How well do first-principles methods describe C7H7BrN2S (P-1)?

Volume: calculated: PET-OMat-S+D3(BJ) (machine-learned potential) 11.53 Å³/atom; HSE06+D3 11.99 Å³/atom; r2SCAN+D3(BJ) 11.62 Å³/atom; optPBE-vdW 12.13 Å³/atom; rVV10 11.6 Å³/atom; r2SCAN+rVV10 11.51 Å³/atom | lab: 11.90 Å³/atom (100 K, diffraction)